Relaxed structures from a DFT study of interstitial Si in MgAl2O4 (Fd-3m)

They can include metastable forms and reference structures, such as a clean host or a free molecule. Learned potentials proposed many of the starting structures, and made any amorphous part.

A periodic cell (Al24Mg12O48Si, charge -2), relaxed in r2SCAN with forces of up to 0.37 eV/Å left:
85
Lattice="-8.0847 -4.0424 4.0424 -4.0424 4.0424 8.0847 -4.0424 8.0847 -4.0424" pbc="T T T"
Al -4.342 6.169 -2.297
O -6.098 6.288 -1.823
O -3.114 5.46 -1.258
O -9.929 3.872 -0.162
O -6.057 8.09 -0.088
Al -2.036 1.94 -0.014
Al -8.089 4.081 -0.013
O -8.064 5.979 0.123
Al -6.159 6.126 0.128
O -3.971 1.771 0.178
O -6.275 4.264 0.241
O -4.45 6.385 0.546
Mg -11.08 4.91 1.028
Mg -7.132 9.169 1.039
Mg -7.369 1.008 1.059
O -9.277 1.674 1.46
O -2.182 1.885 1.923
O -8.115 4.131 1.923
Al -9.932 0.033 2.004
O -4.015 0.085 1.952
Al -4.104 2.003 2.016
O -6.39 5.937 2.04
Al -8.196 6.022 2.015
Al -2.141 0.049 2.102
O -6.039 2.126 2.065
O -4.213 3.91 2.099
Al -6.186 4.075 2.075
O -10.056 6.156 2.075
O -8.262 7.998 2.072
O -8.093 -0.344 2.198
O -12.295 3.893 2.174
Mg -4.961 6.974 2.763
Mg -5.131 -1.041 3.012
Mg -9.234 2.867 2.959
O -10.068 7.969 3.814
O -6.128 8.186 3.809
O -4.226 2.125 3.902
O -6.018 3.917 3.94
O -8.269 6.156 3.864
Al -8.001 8.073 3.922
O -8.134 -2.074 3.986
O -9.875 -0.273 4.016
Al -6.139 2.018 4.012
Al -4.067 4.032 3.974
Al -10.121 6.053 3.97
O -7.869 10.151 4.041
Al -8.058 -0.135 4.078
O -6.191 0.101 4.145
O -8.021 1.853 4.124
Al -12.195 4.041 4.11
O -10.274 4.089 4.077
O -12.022 5.957 4.075
Mg -11.222 0.967 4.806
Mg -11.032 9.092 5.036
Mg -7.143 5.135 5.063
O -10.148 5.916 5.805
O -7.977 0.098 5.943
O -6.214 1.922 5.921
O -3.866 4.056 5.882
Al -12.034 6.138 5.945
Al -6.096 0.004 6.038
Al -8.136 2.001 6.023
Al -10.119 4.022 5.997
O -11.97 4.297 5.988
O -10.04 2.103 6.118
O -13.944 6.201 6.089
O -12.228 8.044 6.076
O -8.221 3.9 6.157
O -5.826 5.895 6.226
Si -8.197 7.95 6.278
Mg -9.114 -1.018 7.009
Mg -5.107 3.1 6.982
Mg -9.69 6.622 7.581
O -11.824 6.316 7.736
Al -14.033 5.994 7.933
Al -10.148 2.003 8.023
O -8.23 2.104 7.957
O -10.054 3.955 7.967
O -10.23 0.086 8.117
O -12.036 1.874 8.148
Al -8.134 3.98 8.107
O -6.206 4.059 8.259
O -10.21 1.849 9.946
Al -10.053 -0.015 10.022
Al -12.1 1.882 10.121

A periodic cell (Al24Mg12O48Si, charge -2), relaxed in r2SCAN with forces of up to 0.47 eV/Å left:
85
Lattice="-8.0847 -4.0424 4.0424 -4.0424 4.0424 8.0847 -4.0424 8.0847 -4.0424" pbc="T T T"
Al -4.011 6.048 -1.824
Al -6.101 8.159 -1.827
O -6.068 6.303 -1.64
O -9.822 3.942 -0.166
Al -7.982 4.061 -0.028
O -4.128 6.192 0.028
Al -2.034 2.071 0.127
Al -6.088 6.136 0.149
O -5.987 8.041 0.147
O -3.989 1.999 0.224
O -6.112 4.179 0.204
O -7.958 5.901 0.164
O -2.277 0.282 0.286
Mg -11.268 4.741 0.918
Mg -7.058 1.007 1.077
Mg -7.138 9.213 1.272
O -8.327 7.789 1.94
Al -10.075 -0.045 2.047
O -3.993 0.183 2.047
O -10.117 1.846 1.95
O -2.171 2.009 2.04
O -7.944 4.119 1.952
O -6.182 5.945 2.011
Al -8.178 5.997 1.99
Al -10.137 8.007 1.983
Al -4.054 2.066 2.116
Al -6.062 4.071 2.094
O -10.085 6.004 2.076
O -8.174 -0.15 2.17
O -5.97 2.174 2.2
O -4.158 3.984 2.208
O -12.336 4.104 2.414
Mg -9.092 3.035 3.049
Mg -4.996 7.076 3.041
Mg -5.007 -1.037 3.139
O -7.447 9.56 3.186
O -10.035 7.852 3.849
O -8.233 6.171 3.873
O -8.195 -1.909 3.984
O -10 -0.114 3.966
O -4.158 2.174 3.997
Al -10.109 6.011 3.977
Al -8.101 8.068 4.005
Al -8.088 -0.019 4.07
O -6.223 0.095 4.12
Al -6.077 2.004 4.062
O -5.953 3.966 4.056
Al -3.972 4.08 4.068
Si -8.508 10.552 4.145
O -8.012 1.897 4.155
Al -12.157 4.098 4.192
O -10.165 4.128 4.215
O -11.92 5.961 4.212
O -6.065 8.036 4.274
Mg -7.142 5.192 5.005
Mg -10.788 9.282 4.959
Mg -11.069 1.01 5.138
O -6.231 1.886 5.874
O -3.837 4.22 5.883
O -8.001 0.099 5.964
O -11.932 4.182 6.039
O -10.102 5.946 5.971
O -13.756 6.313 5.991
Al -14.001 8.122 6.036
O -7.903 8.102 6.024
Al -8.066 2.006 6.092
Al -10.043 4.07 6.097
Al -11.975 6.161 6.057
O -9.942 2.177 6.204
O -8.071 3.965 6.225
O -11.999 8.072 6.157
O -5.917 6.03 6.259
Mg -5.628 3.658 6.589
Mg -9.102 7.108 7.133
Mg -9.014 -1.034 7.171
O -8.165 2.184 8.011
O -9.956 3.975 8.013
O -12.13 6.18 7.979
Al -10.044 2.053 8.12
Al -14.033 6.068 8.07
O -10.138 0.181 8.165
O -11.943 1.961 8.202
Al -8.106 4.101 8.214
O -10.144 1.949 10.021
Al -12.051 2.021 10.15

A periodic cell (Al24Mg12O48Si, charge -1, atomic moments summing to 0.5 μB), relaxed in r2SCAN with forces of up to 0.34 eV/Å left:
85
Lattice="-8.0847 -4.0424 4.0424 -4.0424 4.0424 8.0847 -4.0424 8.0847 -4.0424" pbc="T T T"
Al -4.059 6.052 -1.929
Al -6.096 8.053 -1.935
O -5.961 6.153 -1.845
O -9.935 3.856 -0.17
Al -2.016 2.014 -0.017
Al -6.028 6.077 0.039
O -4.131 6.173 -0.031
O -5.965 7.973 -0.024
O -3.872 1.865 0.118
Al -8.03 4.045 0.059
O -6.085 4.207 0.124
O -7.862 5.942 0.134
Mg -11.704 4.386 0.469
O -9.995 6.982 0.895
Mg -7.08 9.101 1.057
Mg -6.97 0.95 1.26
O -3.906 0.071 1.937
O -10.243 1.913 1.944
O -2.106 1.883 1.922
Si -10.374 5.715 1.933
O -8.352 -0.189 1.978
Al -3.992 2.031 2.024
O -5.82 2.322 1.977
Al -5.945 4.115 2.006
O -7.828 4.159 1.953
O -6.087 6.001 1.979
Al -7.948 6.099 2.086
O -12.351 3.848 2.237
O -4.032 3.971 2.165
Al -10.131 8.136 2.211
O -8.174 8.021 2.255
Mg -9.177 3.186 2.962
Mg -5.138 -1.015 3.167
Mg -5.009 7.096 3.157
O -6.42 0.433 3.304
O -8.254 -1.934 3.841
O -10.002 -0.124 3.919
Al -8.068 0.006 3.937
Al -6.122 2.079 3.883
O -4.146 2.11 3.926
O -5.896 3.948 3.943
O -8.163 6.231 4.028
O -8.08 2.039 4.129
Al -3.982 4.002 4.052
Al -12.132 4.052 4.132
O -9.968 8.104 4.061
Al -8.074 8.128 4.108
Al -10.094 6.125 4.22
O -6.219 8.221 4.175
O -7.974 10.13 4.2
O -10.23 4.152 4.281
O -12.065 5.943 4.327
Mg -7.093 5.003 5.043
Mg -11.035 1.034 5.068
Mg -11.159 9.135 5.169
O -6.183 1.832 5.805
O -7.999 0.165 5.89
Al -8.127 2.03 5.998
O -3.913 4.095 6.028
O -7.992 8.217 5.997
O -11.992 4.135 6.066
O -10.184 5.953 6.065
Al -14.078 8.036 6.067
Al -6.105 8.061 6.07
O -9.99 2.137 6.24
O -8.167 3.917 6.224
Al -10.103 4.035 6.158
Al -12.11 6.028 6.185
O -14.012 6.116 6.228
O -6.021 6.121 6.159
O -12.182 7.93 6.233
Mg -5.159 2.907 6.964
Mg -8.985 -1.077 7.052
Mg -9.059 7.064 7.161
O -8.143 2.107 7.967
Al -10.065 1.989 8.129
O -9.962 3.909 8.051
Al -8.058 4.008 8.128
Al -14.085 6.045 8.133
O -12.175 6.136 8.083
O -10.155 0.047 8.22
O -11.982 1.842 8.219
O -6.067 4.108 8.216
O -10.185 1.855 10.002
Al -12.154 2.002 10.075

A periodic cell (Al24Mg12O48Si, charge +1, atomic moments summing to 0.6 μB), relaxed in r2SCAN with forces of up to 0.11 eV/Å left:
85
Lattice="-8.0847 -4.0424 4.0424 -4.0424 4.0424 8.0847 -4.0424 8.0847 -4.0424" pbc="T T T"
Al -4.076 6.004 -2.061
O -5.929 6.203 -1.942
Al -8.022 4.06 -0.078
O -4.149 6.174 -0.134
O -5.917 7.989 -0.139
Al -2.088 2.035 -0.033
O -10.027 3.938 -0.017
O -7.935 5.988 0.042
Al -6.04 6.062 -0.027
O -3.952 1.903 0.144
O -6.128 4.156 0.066
Mg -11.28 5.22 0.854
Mg -7.058 9.061 1.014
Mg -7.123 1.062 1.052
O -7.941 4.219 1.748
O -10.296 1.85 1.804
O -3.915 0.125 1.945
O -2.102 1.908 1.902
O -6.149 5.96 1.882
Al -2.009 0.015 2.011
Al -4.023 2.031 2.034
Al -6.02 4.05 2.007
Al -8.046 6.082 1.976
Al -10.13 8.042 2.013
O -8.239 -0.096 2.113
Mg -9.916 3.703 2.059
O -12.088 3.929 2.106
O -4.114 3.927 2.121
O -10.009 6.025 2.111
O -8.238 7.946 2.078
O -5.958 2.137 2.177
Mg -5.057 -0.996 3.015
Mg -5.049 7.04 3.043
O -8.304 -1.86 3.849
Si -8.485 3.301 3.81
O -10.052 -0.103 3.91
O -4.102 2.107 3.941
O -5.843 3.928 3.945
O -8.214 6.21 3.896
O -10.032 7.941 3.902
Al -8.149 -0.03 4.026
Al -4.003 4.038 4.042
Al -8.108 8.071 4.009
Al -5.964 1.991 4.086
Al -12.147 4.02 4.081
Al -10.107 6.072 4.077
O -6.204 8.158 4.094
O -8.017 9.963 4.092
O -6.203 0.077 4.159
O -10.26 4.127 4.205
O -12.013 5.927 4.172
O -7.986 1.78 4.305
Mg -11.099 1.044 5.049
Mg -7.117 5.005 5.024
Mg -11.089 9.069 5.081
O -8.02 8.168 5.913
O -7.978 0.035 5.99
O -6.177 1.878 5.98
O -12.028 4.14 5.985
O -3.937 4.157 5.974
O -10.218 5.94 5.975
Al -6.099 8.08 6.034
Al -12.135 6.052 6.069
O -6.016 6.172 6.131
Al -8.067 1.952 6.229
O -9.98 2.127 6.23
Al -10.126 4.045 6.184
O -14.054 6.185 6.165
O -12.263 7.974 6.168
O -8.202 3.919 6.324
Mg -9.116 -1.037 7.123
Mg -5.077 3.04 7.064
Mg -9.068 7.047 7.072
Al -14.18 5.983 8.017
O -12.258 6.183 7.95
Al -10.118 2.023 8.145
O -8.204 2.106 8.073
O -10.024 3.93 8.064
O -10.211 0.112 8.224
O -12.008 1.904 8.2
Al -8.095 4.038 8.164
O -6.162 4.161 8.212
O -10.251 1.904 10.046
Al -10.132 0.007 10.122
Al -12.184 2.034 10.064

A periodic cell (Al24Mg12O48Si, charge +1, atomic moments summing to 0.6 μB), relaxed in r2SCAN with forces of up to 0.17 eV/Å left:
85
Lattice="-8.0847 -4.0424 4.0424 -4.0424 4.0424 8.0847 -4.0424 8.0847 -4.0424" pbc="T T T"
Al -3.995 6.182 -2.185
O -5.908 6.216 -1.865
O -10.074 3.946 -0.181
Al -2.075 2.04 -0.056
O -5.901 7.973 -0.099
Al -8.21 4.033 0.002
Al -6.276 6.067 0.016
O -3.981 1.94 0.136
O -6.35 4.1 0.136
O -8.103 5.976 0.101
Si -4.01 5.508 0.587
Mg -11.123 5.13 0.932
Mg -7.163 1.056 0.976
Mg -7.122 9.083 0.988
O -10.161 1.912 1.696
O -2.183 2.076 1.929
O -8.141 4.15 1.927
O -3.933 0.138 1.954
Al -2.027 0.054 2.025
Al -4.148 2.011 2.042
O -6.346 5.939 1.969
Al -8.213 6.072 2.048
O -8.245 -0.098 2.086
O -6.049 2.115 2.149
Al -6.247 4.016 2.054
O -12.288 4.089 2.054
O -8.276 7.998 2.094
O -4.267 3.889 2.179
O -10.093 6.233 2.153
Mg -5.151 -0.969 3.005
Mg -5.111 7.075 2.981
Mg -9.306 2.987 3.076
O -11.429 2.481 3.583
O -8.252 -1.881 3.883
O -10.043 -0.098 3.898
O -6.055 3.929 3.949
O -8.239 6.27 3.945
O -10.052 8.043 3.932
Al -8.139 0.029 3.981
Al -6.155 2.027 4.049
O -4.239 2.123 3.951
Al -12.038 4.179 3.987
Al -8.128 8.14 3.996
Al -4.159 4.05 4.058
Al -10.082 6.157 4.11
O -6.244 8.197 4.061
O -8.024 10.043 4.059
O -6.269 0.113 4.165
O -8.052 1.927 4.154
O -10.101 4.34 4.212
O -11.959 5.983 4.223
Mg -7.165 5.093 5.024
Mg -11.129 9.162 5.087
Mg -10.371 0.28 5.821
O -12.014 4.137 5.914
O -3.975 4.168 5.91
O -8.009 8.293 5.949
O -8.169 0.133 5.954
O -6.257 1.913 5.96
O -10.237 6.026 6.023
Al -6.104 8.123 5.993
Al -6.131 0.028 6.064
Al -8.118 2.092 6.075
Al -10.107 4.105 6.076
Al -12.126 6.098 6.076
O -14.06 6.2 6.077
O -6.018 6.197 6.134
O -12.296 8.019 6.136
O -9.998 2.186 6.206
O -8.203 3.979 6.213
Mg -5.13 3.084 7.03
Mg -9.123 7.15 7.106
Mg -9.003 -1.111 7.217
O -12.3 6.18 7.907
O -10.275 0.135 8.047
O -8.224 2.176 8.007
O -10.029 3.98 7.999
Al -14.18 6.059 7.967
Al -10.155 2.097 8.091
Al -8.12 4.077 8.101
O -12.078 1.925 8.167
O -6.207 4.2 8.217
O -10.27 1.92 9.957
Al -10.15 0.024 10.058
Al -12.191 2.046 10.065

A periodic cell (Al24Mg12O48Si, charge +3, atomic moments summing to 0.7 μB), relaxed in r2SCAN:
85
Lattice="-8.0847 -4.0424 4.0424 -4.0424 4.0424 8.0847 -4.0424 8.0847 -4.0424" pbc="T T T"
Al -4.032 6.061 -2.052
Al -2.088 4.067 -2.012
Al -5.964 8.114 -2.003
O -6.109 6.185 -1.943
Mg -8.139 6.129 -1.714
O -4.173 6.178 -0.165
O -9.99 3.933 -0.135
O -5.942 7.972 -0.141
Al -2.087 2.043 0.039
Al -8.07 4.028 0.06
O -6.152 4.146 0.138
O -7.938 5.93 0.138
Al -6.026 6.059 0.061
O -3.991 1.902 0.19
Mg -7.164 1.113 0.937
Mg -11.103 5.07 0.967
Mg -7.079 9.077 0.968
O -10.221 1.918 1.898
O -7.961 4.139 1.931
O -6.147 5.971 1.93
O -2.207 1.887 1.97
Al -8.078 6.066 2.001
Al -10.058 8.038 1.993
O -4.212 0.039 2.073
Al -4.063 2.144 2.076
O -12.225 3.922 2.093
Al -6.068 4.101 2.051
O -9.982 6.155 2.084
O -8.173 7.967 2.086
O -8.251 -0.08 2.178
O -5.969 2.185 2.186
O -4.144 4.001 2.185
Si -5.841 -0.217 2.5
Mg -9.101 3.03 3.024
Mg -5.047 7.097 3.047
O -9.911 7.891 3.834
O -8.177 6.159 3.896
O -8.263 -1.875 3.973
O -10.079 -0.093 3.971
O -4.173 2.193 3.977
Al -12.12 4.048 4.026
O -5.946 4.004 3.984
Al -10.078 6.024 3.993
Al -8.044 8.062 3.997
Al -8.229 0.034 4.103
O -6.163 0.097 4.079
Al -6.086 2.164 4.109
O -10.219 4.14 4.138
Al -4.05 4.106 4.089
O -12.011 5.971 4.13
O -7.993 9.995 4.132
O -7.975 1.917 4.176
O -6.166 8.207 4.157
Mg -10.967 8.951 4.822
Mg -11.165 1.069 5.054
Mg -7.115 5.09 5.06
O -12.017 4.144 5.931
O -10.215 5.97 5.923
O -8.014 8.208 5.929
O -7.958 0.113 5.968
O -6.173 1.892 5.969
Al -10.119 4.06 6.025
O -3.9 4.236 6.019
Al -12.116 6.046 6.02
Al -8.084 2.024 6.066
O -14.023 6.166 6.131
Al -14.168 7.992 6.089
O -12.24 8.143 6.141
O -9.978 2.126 6.177
O -8.19 3.917 6.176
O -6.024 6.19 6.22
Mg -9.13 -0.99 7.1
Mg -5.07 3.07 7.098
Mg -9.107 7.081 7.074
O -10.022 3.964 7.932
O -12.253 6.224 7.894
Al -10.145 2.067 8.024
Al -8.125 4.089 8.02
O -8.217 2.16 8.112
Al -14.164 6.065 8.073
O -10.208 0.2 8.274
O -11.998 1.975 8.279
O -6.259 4.155 8.267
Al -12.249 2.052 10.158
O -10.138 2.199 10.159

A periodic cell (Al24Mg12O48Si, charge +4), relaxed in HSE06:
85
Lattice="-8.0847 -4.0424 4.0424 -4.0424 4.0424 8.0847 -4.0424 8.0847 -4.0424" pbc="T T T"
Al -4.069 6.056 -2.115
O -5.984 6.157 -1.999
O -9.98 3.939 -0.179
O -4.171 6.157 -0.207
O -5.974 7.961 -0.203
Al -8.092 4.028 -0.083
Al -6.047 6.088 -0.102
Al -2.086 2.011 -0.02
O -4.001 1.901 0.055
O -6.205 4.17 0.072
O -7.995 5.976 0.139
Mg -11.15 5.049 0.926
Mg -7.058 9.066 0.958
Mg -6.939 1.12 1.165
O -10.229 1.872 1.771
Al -2.049 -0.01 1.946
O -4.005 0.128 1.864
O -2.18 1.904 1.857
Al -6.06 4.053 1.937
O -8.008 4.238 1.855
Si -8.115 6.044 1.896
O -6.268 5.993 1.908
O -8.231 -0.11 1.983
Al -4.048 2.038 1.999
O -12.257 3.911 2.028
O -8.194 7.84 2.016
O -4.183 3.943 2.097
O -9.878 6.095 2.057
O -5.963 2.242 2.217
Mg -9.128 3.002 2.933
Mg -5.077 -1.048 2.962
Al -5.947 6.174 3.696
O -8.27 -1.918 3.841
O -10.042 -0.14 3.834
O -7.959 6.127 3.757
O -9.97 7.9 3.827
O -4.215 2.153 3.94
Al -12.158 4.025 3.944
O -5.988 4.257 3.873
Al -8.116 8.092 3.947
Al -8.134 -0.014 3.981
Al -6.084 1.937 4.046
Al -4.051 4.016 3.994
O -12.029 5.962 4.025
Al -10.177 6.027 3.959
O -6.131 8.006 4.004
O -7.957 9.943 4.014
O -6.216 0.065 4.082
O -7.988 1.911 4.098
O -10.201 4.151 4.053
Mg -11.163 1.009 4.993
Mg -11.11 9.058 4.958
Mg -7.302 4.89 5.204
O -12.014 4.192 5.815
O -10.182 5.953 5.829
O -7.989 8.173 5.822
O -7.988 0.065 5.888
O -6.206 1.893 5.907
Al -10.147 4.007 5.94
O -3.97 4.174 5.878
Al -12.128 6.096 5.91
O -6.011 6.172 5.907
Al -6.093 -0.026 5.982
Al -8.145 1.957 6.037
Al -6.115 8.089 6.019
O -10.045 2.094 6.129
O -14.032 6.186 6.102
O -12.233 7.969 6.125
O -8.328 3.835 6.229
Mg -9.158 -1.006 7.004
Mg -5.075 3.04 7.015
Mg -9.123 7.099 6.998
Mg -12.272 3.941 7.66
O -10.203 3.919 7.93
O -12.231 6.048 7.922
Al -10.104 1.994 8.016
O -8.248 2.11 7.958
Al -14.18 6.122 7.985
O -10.278 0.133 8.127
O -12.209 1.993 8.075
Al -8.139 4.02 8.081
O -6.233 4.162 8.113
O -10.281 1.914 9.906
Al -10.132 0.006 10.031
Al -12.155 2.001 10.074

A periodic cell (Al24Mg12O48Si, charge +3, net moment 1 μB), relaxed in HSE06:
85
Lattice="-8.0847 -4.0424 4.0424 -4.0424 4.0424 8.0847 -4.0424 8.0847 -4.0424" pbc="T T T"
Al -2.03 4.048 -1.998
Al -3.991 6.084 -2.026
Al -5.978 8.135 -1.992
O -6.077 6.226 -1.889
O -9.971 3.933 -0.113
O -4.137 6.192 -0.138
O -5.887 8.021 -0.099
Al -2.052 2.033 0.032
Al -8.097 3.949 0.012
Al -5.982 6.116 0.015
O -8.115 6.248 0.012
O -6.24 4.247 0.081
O -3.994 1.875 0.181
Mg -11.076 5.082 0.989
Mg -7.055 0.974 1.051
Mg -6.97 9.221 1.066
O -10.195 1.917 1.915
O -8.005 4.224 1.854
O -6.22 6.01 1.864
O -2.206 1.903 1.957
Al -4.089 2.144 2.036
Al -6.093 4.102 2.011
Mg -4.386 -1.95 2.078
O -5.988 2.191 2.146
O -12.213 3.941 2.114
O -4.198 4.001 2.121
Al -8.091 6.086 2.096
O -9.969 6.185 2.131
O -8.175 8 2.119
Al -10.114 8.085 2.08
O -8.214 -0.111 2.17
O -4.105 0.037 2.177
Mg -9.069 3.041 3.021
Mg -5.071 7.1 3.021
Si -4.491 -0.214 3.813
O -4.202 2.197 3.946
O -6.002 3.998 3.922
O -8.159 6.175 3.944
O -9.899 7.908 3.889
O -8.231 -1.906 3.972
O -10.034 -0.11 3.967
Al -8.155 -0.018 4.046
Al -12.076 4.068 4.041
Al -10.068 6.032 4.045
O -6.07 0.092 4.136
Al -6.117 2.153 4.062
Al -4.088 4.104 4.054
Al -8.031 8.085 4.064
O -7.961 1.879 4.152
O -10.184 4.149 4.162
O -11.982 5.986 4.165
O -6.166 8.213 4.164
O -7.983 10.004 4.162
Mg -10.872 8.963 4.959
Mg -11.117 1.049 5.061
Mg -7.081 5.08 5.095
O -7.945 0.099 5.95
O -11.993 4.151 5.948
O -6.192 1.907 5.972
O -3.985 4.155 5.968
O -10.192 5.97 5.96
O -7.996 8.222 5.968
Al -8.089 2 6.065
Al -10.104 4.04 6.069
Al -12.085 6.05 6.063
O -9.964 2.114 6.201
O -8.183 3.897 6.182
O -13.962 6.23 6.202
O -5.987 6.183 6.227
O -12.214 8.145 6.183
Mg -9.106 -1.005 7.083
Mg -5.09 3.057 7.115
Mg -9.106 7.1 7.117
O -9.987 3.913 7.978
Al -8.119 4.061 8.012
O -12.193 6.165 7.964
Al -10.196 2.011 8.063
O -8.181 2.118 8.133
Al -14.132 6.068 8.107
O -10.263 0.103 8.192
O -12.066 1.934 8.202
O -6.262 4.147 8.278
O -10.282 1.888 9.981
Al -10.188 -0.01 10.109
Al -12.155 2.034 10.139

A periodic cell (Al24Mg12O48Si, charge +2), relaxed in HSE06 with forces of up to 0.16 eV/Å left:
85
Lattice="-8.0847 -4.0424 4.0424 -4.0424 4.0424 8.0847 -4.0424 8.0847 -4.0424" pbc="T T T"
Al -4.025 6.03 -2.028
Al -6.016 8.051 -2.049
O -5.933 6.143 -1.926
O -5.924 7.95 -0.152
O -9.981 3.899 -0.118
O -4.137 6.147 -0.128
O -3.85 1.886 -0.008
Al -1.937 2.001 -0.035
Al -8.069 3.999 -0.002
Al -6.041 6.047 -0.026
O -6.154 4.131 0.139
O -7.951 5.898 0.109
Mg -7.065 0.947 0.907
Mg -11.094 5.033 0.996
Mg -6.986 9.026 1.023
O -2.059 1.897 1.843
Al -3.878 2.04 1.836
O -3.881 0.09 1.859
O -10.214 1.884 1.891
O -7.935 4.105 1.937
O -6.179 5.994 1.864
Al -10.073 0.025 2.027
O -5.777 1.975 1.978
Al -6.063 4.131 2.025
Al -8.094 6.067 1.989
O -12.209 3.901 2.113
O -9.99 6.17 2.102
O -8.227 8.017 2.098
Al -10.102 8.065 2.075
O -8.146 -0.057 2.16
O -4.181 3.926 2.156
Mg -4.931 -1.161 2.927
Mg -9.158 3.015 2.995
Mg -5.051 7.057 3.024
Si -5.634 1.584 3.611
O -4.004 1.992 3.769
O -8.138 -1.907 3.915
O -9.993 -0.134 3.945
O -8.235 6.219 3.853
O -10.007 7.942 3.939
Al -8.127 -0.006 4.039
O -6.062 0.025 4.049
Al -12.111 4.013 4.027
Al -4.037 4.111 4.044
O -6.002 4.336 3.987
Al -10.114 6.046 4.023
Al -8.09 8.098 4.021
O -10.211 4.135 4.142
O -6.164 8.166 4.146
O -12.003 5.919 4.158
O -7.951 9.961 4.159
O -8.256 1.893 4.345
Al -6.831 2.963 4.81
Mg -11.117 1.003 5.039
Mg -11.091 9.06 5.058
Mg -7.178 5.466 5.165
O -7.958 -0.023 5.942
O -12.004 4.131 5.949
O -3.946 4.1 5.917
O -10.167 5.913 5.937
O -7.949 8.132 5.935
O -8.022 3.865 6.019
Al -10.115 4.014 6.019
Al -12.105 6.041 6.055
Al -14.137 8.034 6.055
O -6.36 1.885 6.234
O -10.059 2.099 6.249
O -14.019 6.145 6.165
O -5.85 6.228 6.199
O -12.222 7.951 6.17
Al -8.276 1.745 6.257
Mg -9.108 -1.092 7.111
Mg -5 2.996 7.126
Mg -9.114 7.081 7.075
O -9.902 3.947 7.896
O -8.257 2.09 8.045
O -12.22 6.148 7.957
Al -10.137 2.034 8.133
Al -8.017 4.004 8.053
Al -14.131 6.035 8.072
O -10.231 0.09 8.178
O -11.986 1.96 8.222
O -6.133 4.133 8.171
O -10.219 1.865 9.998
Al -12.087 2.026 10.119

A periodic cell (Al24Mg12O48Si, charge +1, net moment 1 μB), relaxed in HSE06 with forces of up to 0.16 eV/Å left:
85
Lattice="-8.0847 -4.0424 4.0424 -4.0424 4.0424 8.0847 -4.0424 8.0847 -4.0424" pbc="T T T"
Al -4.079 5.958 -1.999
Al -6.018 8.045 -1.99
O -5.938 6.141 -1.857
O -4.15 6.14 -0.07
O -5.925 7.932 -0.07
Al -2.034 1.951 -0.046
O -3.872 1.838 0.137
O -9.993 3.884 0.091
Al -8.042 3.958 0.059
Al -6.043 6.024 0.05
O -6.147 4.112 0.192
O -7.97 5.859 0.213
Mg -11.272 5.157 0.88
Mg -7.024 1.046 1.133
Mg -7.009 9.052 1.087
O -10.278 1.839 1.91
O -2.014 1.846 1.921
O -3.855 0.08 1.99
Al -3.87 2.02 2.023
Al -5.763 4.053 2.033
O -6.172 5.899 1.959
O -8.232 -0.095 2.142
O -5.707 2.163 2.08
O -8.043 3.945 2.06
O -3.91 3.952 2.124
O -10.019 6.001 2.149
Al -8.073 6.047 2.082
O -8.25 7.93 2.109
O -12.11 3.888 2.163
Mg -10.022 3.703 2.329
Mg -5.005 -1.02 3.113
Mg -5.019 7.001 3.113
Si -7.914 2.964 3.631
O -8.252 -1.867 3.878
O -10.109 -0.263 3.885
O -5.674 4.056 3.906
O -8.218 6.157 3.946
O -10.041 7.925 3.911
Al -8.203 -0.009 4.028
Al -5.817 2.01 4.017
O -3.995 2.123 3.968
O -6.228 0.137 4.142
Al -3.87 4.073 4.07
Al -10.128 6.038 4.121
Al -8.119 8.045 4.054
O -6.21 8.136 4.146
Al -12.147 4.007 4.159
O -10.261 4.138 4.217
O -12.037 5.928 4.236
O -8.016 9.934 4.153
O -8.812 1.754 4.291
Mg -10.886 1.107 4.991
Mg -7.071 4.964 5.038
Mg -11.1 9.035 5.121
O -6.227 1.904 5.911
O -8.027 8.129 5.949
O -7.994 0.079 5.964
O -12.023 4.128 6.041
O -3.87 4.135 6.027
O -10.214 5.933 6.02
Al -6.11 -0.011 6.058
Al -12.12 6.028 6.144
O -5.948 6.103 6.124
Al -6.099 8.015 6.062
Al -8.153 1.988 6.198
Al -10.098 4.027 6.18
Al -14.123 8.074 6.15
O -8.194 3.901 6.287
O -14.028 6.168 6.258
O -12.227 7.949 6.282
O -10.03 2.153 6.383
Mg -9.084 -1.032 7.136
Mg -5.06 2.988 7.056
Mg -9.053 7.012 7.152
O -12.229 6.128 8.041
O -8.154 2.103 8.074
O -9.953 3.952 8.11
Al -14.164 5.974 8.116
Al -10.062 2.053 8.225
Al -8.056 4.011 8.172
O -6.115 4.098 8.237
O -10.114 0.116 8.303
O -11.923 1.928 8.278
O -10.186 1.893 10.123
Al -12.13 2.018 10.109
